wurtzite CdTe in P63mc, start: r²SCAN | GW (G₀W₀@r²SCAN) | calculated VBM–CBM gap 1.9 eV [expt.: CdTe (wurtzite, P63mc): band gap = 1.53 eV (nanostructure, micro-photoluminescence)]
monoclinic AlSO5H in C2/c | HSE | calculated VBM–CBM gap 8.1 eV
monoclinic In2Ba7Se6F8 in C2/m | HSE | calculated VBM–CBM gap 2.2 eV
Mg2HgZnTe4 in I-42m | HSE | calculated VBM–CBM gap 1.9 eV